{"compound": "Ta2TcSe6", "space_group": "Cm", "method": "r2SCAN+rVV10", "net magnetization [μ_B/atom]": 0.00}
{"compound": "lithium zinc silicate", "space_group": "Pmn2_1", "method": "GGA-PBE", "mean atomic volume [Å3/atom]": 10.4}
{"compound": "Cs2Pt3Se4", "space_group": "Fmmm", "method": "HSEsol", "net magnetization [μ_B/atom]": 0.00}
{"compound": "lithium cyanamide", "space_group": "I4/mmm", "method": "AFQMC on cohesion (against r2SCAN)", "ΔE_coh (AFQMC − DFT) [eV per atom]": -0.01}
{"compound": "Sr3C6Se2I2", "space_group": "P-3m1", "method": "r2SCAN+rVV10", "bulk modulus B0 [GPa]": 53}
{"compound": "Cs2AgLaCl6", "space_group": "Fm-3m", "method": "r2SCAN meta-GGA", "mean atomic volume [Å3/atom]": 33.1}
{"compound": "Ca5FeCr2O8", "space_group": "Pmmm", "method": "r2SCAN+U", "mean atomic volume [Å3/atom]": 12.7}
{"compound": "Cs4SnF6", "space_group": "Imm2", "method": "HSE06 hybrid DFT", "calculated Eg^dir [eV]": 4.99}
{"compound": "PbLa2Se4", "space_group": "I-42d", "experimental value": "PbLa2Se4 (I-43d): band gap = 1.26 eV (p-type)", "method": "r2SCAN+rVV10", "calculated bandgap [eV]": 2.14}
{"compound": "RbBa4Sb3O", "space_group": "I4/mcm", "method": "r2SCAN+rVV10", "density [g/cm^3]": 5.11, "energy above the convex hull of competing phases [meV atom⁻¹]": -29, "E_coh [eV per atom]": 3.90}
{"compound": "Ruddlesden–Popper potassium tetrafluoronickelate(II)", "method": "r2SCAN meta-GGA", "net magnetization [μ_B/atom]": 0.00}
{"compound": "Li2US2", "space_group": "I4/mmm", "method": "GGA-PBE", "density [g/cm^3]": 6.45, "energy above the convex hull of competing phases [meV atom⁻¹]": 279, "E_coh [eV per atom]": 4.21, "total DOS at the Fermi energy [per eV per atom]": 1.15}
{"compound": "NdNiGa", "space_group": "P-62m", "method": "GGA-PBE", "shear modulus μ [GPa]": 22.9, "E [GPa]": 63}
{"compound": "NaOH", "space_group": "Pbcm", "experimental value": "NaOH (P21/m): volume = 10.98 Å³/atom (diffraction)", "method": "r2SCAN+rVV10, at 300 K with vibrations", "equilibrium volume at 300 K (r2SCAN + phonons) [Å3/atom]": 9.75}
{"compound": "strontium mononitride", "space_group": "Immm", "method": "r2SCAN meta-GGA", "mean atomic volume [Å3/atom]": 18.1}
{"compound": "HSi2O3Cl", "space_group": "R3", "method": "r2SCAN+rVV10", "area-normalized exfoliation energy [meV/Å²]": 9.0}
{"compound": "Mg3ZrTaN5", "space_group": "Cm", "method": "r2SCAN meta-GGA", "E_f [eV per atom]": -1.43}
{"compound": "PtP2H2", "space_group": "Fd-3m", "method": "r2SCAN+rVV10", "net magnetization [μ_B/atom]": 0.00}
{"compound": "Be2ZrF8", "space_group": "I4/m", "method": "r2SCAN0", "net magnetization [μ_B/atom]": 0.00}
{"compound": "TlAs4O6I", "space_group": "P6/mmm", "method": "r2SCAN+rVV10", "E_f [eV per atom]": -1.21}
{"compound": "Zr5Sn3H", "space_group": "P6_3/mcm", "method": "r2SCAN meta-GGA", "density [g/cm^3]": 7.46, "energy above the convex hull of competing phases [meV atom⁻¹]": 34, "E_coh [eV per atom]": 5.11, "total DOS at the Fermi energy [per eV per atom]": 0.70}
{"compound": "TlHfO2F", "space_group": "Pnma", "method": "r2SCAN+rVV10", "net magnetization [μ_B/atom]": 0.00}
{"compound": "manganese(III) oxide", "space_group": "Imm2", "experimental value": "Mn2O3 (phase not stated): formation enthalpy = -1.988 eV/atom (298 K)", "method": "r2SCAN+U", "E_f [eV per atom]": -1.93}
{"compound": "SrAl2O(BO3)2", "space_group": "R32", "method": "r2SCAN+rVV10", "E_f [eV per atom]": -3.08}
{"compound": "BaV2N4", "space_group": "I-4", "method": "r2SCAN meta-GGA", "mean atomic volume [Å3/atom]": 17.6}
{"compound": "Cs2MgPb4", "space_group": "Cmc2_1", "method": "GGA-PBE", "mean atomic volume [Å3/atom]": 49.0}
{"compound": "Li2MnCl4", "space_group": "C2/m", "method": "r2SCAN meta-GGA", "mean atomic volume [Å3/atom]": 19.9}
{"compound": "LiCr2F6", "space_group": "C2/c", "method": "r2SCAN meta-GGA", "calculated Eg^dir [eV]": 0.59}
{"compound": "Cs4KCo2F12", "space_group": "P4/mmm", "method": "r2SCAN+U", "remark": "the magnetic order is undecided", "net magnetization [μ_B/atom]": 0.26}
{"compound": "LaY2In3", "space_group": "P-3m1", "method": "GGA-PBE", "calculated bandgap [eV]": 0.00}
{"compound": "Cd(OH)2", "space_group": "Cmc21", "method": "r2SCAN+D4", "net magnetization [μ_B/atom]": 0.00}
{"compound": "CeRhGe2", "space_group": "Cmcm", "method": "GGA-PBE", "density [g/cm^3]": 8.03, "energy above the convex hull of competing phases [meV atom⁻¹]": 24, "E_coh [eV per atom]": 5.18, "total DOS at the Fermi energy [per eV per atom]": 1.29}